Q: What does DFT-PBEsol give for RuCo3Ag (R3m) (on the lattice of RuCo3Cu)?
A: The calculated band gap is 0.00 eV.

Task: estimate the DFT (r2SCAN) result for CaGe₄O₉ (C2).
Answer: shortest distance from O to its first shell of neighbours 1.744 Å and longest distance from O to its first shell of neighbours 1.919 Å

Q: What does DFT-PBEsol give for Fe₅In (P3̄m1)?
A: The volume is 12.5 Å³ per atom.

Task: estimate the PET-MAD-S 1.6 (machine-learned potential) result for Na₂PRb (R3m).
Answer: elastic constant C44 4.60 GPa, Poisson's ratio (Hill average) 0.229, longitudinal speed of sound in a polycrystal 3.744 km/s, transverse speed of sound in a polycrystal 2.220 km/s and elastic Debye temperature 228.8 K

Task: estimate the hybrid DFT (HSE06) result for Na2SiMoN4 (I-4).
Answer: calculated smallest direct gap 3.722 eV

Q: What does revTPSS give for AuScSn (P6̄2m)?
A: The calculated band gap is 0.00 eV.

Task: estimate the r²SCAN+rVV10 result for Fe₇Rh (Fm3̄m) (lattice parameters set to RhNi₇ values).
Answer: density of states within about 0.2 eV of the Fermi level 0.799 states/eV per atom, spin polarisation near the Fermi level -64.54 % and largest spin moment on one atom 2.844 μB

Q: What does MACE-MPA-0 (machine-learned potential) give for AlB₄P₅ (Imm2)?
A: The energy of formation is -0.28 eV per atom.

Q: What does PBEsol+DMFT give for CoHfInTi (P4mm) (uniaxially strained by +2% along [110], zero transverse strain)?
A: The largest lasting moment of a d shell in the paramagnet is 0.437 μB, the largest instantaneous moment of a d shell is 1.647 μB and the mass enhancement of the quasiparticles is 1.359.

Q: What does PET-OMat-S (machine-learned potential) give for FeGa₃Rh₂ (P4/mmm)?
A: The bulk modulus is 177 GPa.

Task: estimate the rVV10 result for C₂₆H₁₆ (P1̄) (under an applied pressure of 1.5 GPa) (remark: doubtful: the cell isn't fully relaxed).
Answer: volume 8.2 Å³ per atom
In the lab, C26H16 (P-1) at ambient pressure shows a volume of 9.28 Å³/atom (123 K, diffraction).

Task: estimate the DFT-PBEsol result for PdPtCu2O4 (P2/m) (-2% uniaxial strain along [001]).
Answer: density of states within about 0.2 eV of the Fermi level 0.724 states/eV per atom and uniaxial stress, positive in tension -5.858 GPa

Task: estimate the PBEsol0 result for S₈Sn₃Ti (R3̄m) ((112̄0) plane strained biaxially by -2%).
Answer: calculated band gap 1.89 eV

Task: estimate the DFT (LDA) result for F₉FeTi₂ (P3̄m1).
Answer: net moment 0.25 μB per atom

Task: estimate the DFT (r2SCAN) result for Pt3Al (Cmmm).
Answer: energy of formation -0.62 eV per atom
Measurements on Pt3Al (P4/mbm) find a formation enthalpy of -280 kJ/mol (quoted from the de Boer 1988 and Pretorius 1991 compilations).

Task: estimate the DFT (r2SCAN) result for Ga₃Hf₂ (Cmcm) (remark: doubtful: two programs disagree under PBEsol).
Answer: mean distance to the nearest neighbour 2.551 Å, lattice constant a 3.650 Å, lattice constant b 24.51 Å, lattice constant c 3.949 Å and mean distance from the Ga site to its first shell of neighbours 2.377 Å

Task: estimate the r²SCAN+rVV10 result for CS₁₄ (R3̄m) (under an applied pressure of 8 GPa).
Answer: volume 19.2 Å³ per atom
In the lab, CS14 (R-3m) at ambient pressure shows a volume of 25.30 Å³/atom (diffraction).

Task: estimate the HSE03 result for Cr₂MnO₈Ti (Cm).
Answer: largest spin moment on one atom 2.634 μB

Q: What does r²SCAN+D3(BJ)-ATM give for C₂H₆IAs (Pbca)?
A: The volume is 14.1 Å³ per atom.

Q: What does PBEsol+SOC give for C₂TaZr (P3̄m1)?
A: The calculated band gap is 0.00 eV.

Q: What does DFT (r2SCAN) give for CuIn₄MnSc₂ (Amm2)?
A: The calculated band gap is 0.00 eV.

Task: estimate the hybrid DFT (HSE06) result for ordered FeSi₄As₁.₅P₂.₅ (P1) (ordering with P1 symmetry, 53% of pairs unlike).
Answer: calculated band gap 1.81 eV

Q: What does DFT-PBEsol give for GaY₃Zn₂ (P3̄m1) ((0001) plane strained biaxially by +2.4%)?
A: The density of states within about 0.2 eV of the Fermi level is 0.918 states/eV per atom, the energy relative to the unstrained cell is 12.13 meV/atom and the mean in-plane stress, positive in tension is 3.523 GPa.

Task: estimate the Stillinger-Weber (force field) result for ordered ZnSe₀.₅Te₀.₅ (P3m1).
Answer: shear modulus (Hill average) 31.31 GPa, Young's modulus (Hill average) 82.57 GPa, elastic constant C11 131.9 GPa, elastic constant C12 62.81 GPa, elastic constant C13 47.16 GPa and elastic constant C33 110.2 GPa

Q: What does MACE-MPA-0 (machine-learned potential) give for Sn5Si3 (P-4m2)?
A: The volume is 29.0 Å³ per atom.

Q: What does MACE-MPA-0 (machine-learned potential) give for Co₃Pt₂Rh (Pmm2)?
A: The volume is 13.4 Å³ per atom.

Task: estimate the DFT (r2SCAN) result for CoIn₂ (Fddd) (under an applied pressure of 10 GPa).
Answer: density of states within about 0.4 eV of the Fermi level 0.804 states/eV per atom

Q: What does CAM-B3LYP give for FeNa₂O₄Tl (P2/m)?
A: The net moment is 0.00 μB per atom.

Task: estimate the MACE-MPA-0 (machine-learned potential) result for O₉Sc₄Sr₃ (R3).
Answer: elastic constant C44 44.80 GPa, Poisson's ratio (Hill average) 0.282, longitudinal speed of sound in a polycrystal 6.953 km/s, transverse speed of sound in a polycrystal 3.833 km/s and elastic Debye temperature 526.5 K

Task: estimate the rMGGAC result for S₂Se₆Sn₃Ta (P2/m) (remark: doubtful: the run may have ended in a false, metastable or unconverged electronic or spin state).
Answer: density of states within about 0.4 eV of the Fermi level 0.201 states/eV per atom

Task: estimate the PET-OMat-S (machine-learned potential) result for Al₅Rh₄Ti (P4/mmm) ((001) plane strained biaxially by -1.5%).
Answer: energy relative to the unstrained cell 5.167 meV/atom and mean in-plane stress, positive in tension -3.947 GPa

Q: What does SevenNet-0 (machine-learned potential) give for Ag₂FeS₄Sn (Fmm2) ((001) plane strained biaxially by -1%)?
A: The energy relative to the unstrained cell is 0.617 meV/atom and the mean in-plane stress, positive in tension is -0.419 GPa.